DFT results

When the (001) ordered Cs0.5Li0.5Cl surface (P4/nmm, #129) (9.4 Å thick film) is calculated with r²SCAN, the E_vac − E_VBM is 6.32 eV. We ran HSE on the (11-20) surface of CdInPSe (R3m) (6.3 Å film) and found that its E_vac − E_VBM is 5.90 eV. We ran r²SCAN+D4 on the (100) Cs2CuAuI6 surface (I4/mmm, #139) (8.1 Å thick film) and found that its E_vac − E_VBM is 6.12 eV. When the (110) surface of Sr2P2O7 (C2/m) (17.0 Å film) is calculated with HSE12s, the E_vac − E_VBM is 6.85 eV. When a sheet of Ge4SSe3 (P21/m) (1 layer) is calculated with HSE, the E_vac − E_VBM is 5.01 eV. We ran HSE on the (100) Na2CdGeO4 surface (I-4, #82) (5.1 Å thick film) and found that its E_vac − E_VBM is 5.95 eV. When the (11-20) InBP2 surface (P3m1, #156) (3.6 Å thick film) is calculated with r²SCAN, the E_vac − E_VBM is 5.40 eV. We ran rVV10 on a 2D form of ordered In0.5Ga0.5Se (Pmma, #51) (thickness of 2 layers) and found that its E_vac − E_VBM is 5.65 eV. When a 2D form of PdSnSe4 (C2/m, #12) (1-layer-thick film) is calculated with HISS, the E_vac − E_VBM is 6.46 eV. We ran HSE12s on a 2D form of P2S3 (diphosphorus trisulfide) (Pmn2_1, #31) (thickness of 4 layers) and found that its E_vac − E_VBM is 6.73 eV. We ran r²SCAN on the (001) surface of ZrS2 (zirconium(IV) sulfide) (Fd-3m, #227) (5.1 Å thick film) and found that its E_vac − E_VBM is 6.25 eV. Experiment gives ZrS2 (P-3m1) an ionisation energy of 6.9 eV (single crystal, (001) face, photoemission threshold). When the (100) surface of LiBaGaP2 (C2/m) (21.6 Å film) is calculated with MS1, the E_vac − E_VBM is 3.34 eV. When a thin (001)-oriented layer of CaMgF4 (around 8 Å in thickness, indices relative to the ordered structure's axes, outermost F exchanged for H) is calculated with HSE, the E_vac − E_VBM is 6.35 eV. We ran DFT-LDA on a thin (110)-oriented layer of BaPdTe (≈11-Å-thick layer, indices in the ordered crystal's lattice basis) and found that its E_vac − E_VBM is 3.38 eV. When a 2D form of MoSSe is calculated with r²SCAN+D3(BJ)-ATM, the E_vac − E_VBM is 5.83 eV. When the (11-20) ScIn2N3 surface (P3m1, #156) (5.2 Å thick film) is calculated with GGA-PBEsol, the E_vac − E_VBM is 4.56 eV. When the (11-20) surface of Al4P3As (P3m1) (9.7 Å film) is calculated with r²SCAN, the E_vac − E_VBM is 5.88 eV. We ran GGA-PBEsol on the (11-20) TlCdSbCl6 surface (P312, #149) (3.4 Å thick film) and found that its E_vac − E_VBM is 6.61 eV. When the (11-20) surface of KTlI2 (R-3m) (12.3 Å film) is calculated with HSE, the E_vac − E_VBM is 5.69 eV. We ran r²SCAN on the (010) surface of In3Ga2PAs4 (Cm) (4.2 Å film) and found that its E_vac − E_VBM is 5.44 eV. When a 2D form of ordered GeSe0.5Te0.5 (biaxial strain ε_∥ = +0.75%) is calculated with vdW-DF-cx (remark: doubtful), the E_vac − E_VBM is 4.37 eV. We ran HSE12s+SOC on the (11-20) ordered ZnS0.75Te0.25 surface (R3m, #160) (5.9 Å thick film) and found that its E_vac − E_VBM is 6.10 eV. We ran HSE06+D3 on a 2D form of TiSnS3Se (Pm, #6) (thickness of 2 layers) (remark: doubtful) and found that its E_vac − E_VBM is 6.48 eV. We ran HISS on the (11-20) ordered Cd0.25Zn0.75Se0.5Te0.5 surface (R3m, #160) (4.2 Å thick film) and found that its E_vac − E_VBM is 6.42 eV. We ran DFT-LDA on the (100) surface of BaSr2CaSb2O (I4mm) (4.9 Å film) and found that its E_vac − E_VBM is 2.20 eV. When Zn substituting for Ag in a sheet of Ag2HfCl6 (1 in 8) is calculated with r²SCAN+rVV10, the E_vac − E_VBM is 4.33 eV. We ran GGA-PBEsol on the (010) Mg3SeTe2 surface (Cc, #9) (20.0 Å thick film) and found that its E_vac − E_VBM is 5.81 eV. We ran HSE on the (110) ordered Ga0.5Al0.5Bi surface (I-42d, #122) (9.0 Å thick film) and found that its E_vac − E_VBM is 4.43 eV. We ran r²SCAN+rVV10 on a 2D form of ordered MoSe0.5Te1.5 (P2/m, #10) (1-layer-thick film) (remark: doubtful) and found that its E_vac − E_VBM is 5.00 eV. We ran GGA-PBEsol on the (001) surface of SrCa2Te3 (Immm) (6.8 Å film) and found that its E_vac − E_VBM is 4.03 eV. When a (010) film of Li2PbO3 (about 14 Å thick, with Zr for the outermost Pb) is calculated with GGA-PBEsol, the E_vac − E_VBM is 5.58 eV. When the (11-20) surface of GaBN2 (P3m1) (4.3 Å film) is calculated with mTASK, the E_vac − E_VBM is 5.06 eV.